Calculated properties

When Ba$_2$GaSbO$_6$ (space group Fm$\bar{3}$m) is calculated with HSE06 hybrid DFT, the calculated E$_g$^dir is 2.14 eV.
We ran HSE06 hybrid DFT on Ba2RhH5 (space group Pmn21) and found that its calculated E$_g$^dir is 1.37 eV.
We ran HSE06 hybrid DFT on CsLa2CuSe4 (space group Cmcm) and found that its calculated E$_g$^dir is 1.85 eV.
We ran HSE06 hybrid DFT on Na5Li(O2)3 (space group P-6m2) and found that its calculated E$_g$^dir is 3.75 eV.
When strontium yttrium tantalate (Sr$_2$YTaO$_6$) (space group I4/m) is calculated with HSE06 hybrid DFT, the calculated E$_g$^dir is 5.51 eV. Measurements on Sr2YTaO6 (P21/c) find an optical gap of 4.7 eV (at room temperature, from the onset of optical absorption).
When gallium(III) phosphide (GaP) (space group I$\bar{4}$3d) is calculated with HSE06 hybrid DFT, the calculated E$_g$^dir is 1.98 eV, the density is 4.24 g/cm^3 and the energy above the convex hull of competing phases is 254 meV per atom. Experiment gives GaP (F-43m) a smallest direct gap of 2.88 eV and a density of 4.13 g/cm³ (theoretical density).
We ran r²SCAN+rVV10 on Sb$_3$AsTe$_3$ (space group R3m) and found that its calculated E$_g$^dir is 0.12 eV.
We ran HSE06 hybrid DFT on rubidium hydroxide (RbOH) (space group Amm2) and found that its calculated E$_g$^dir is 5.09 eV.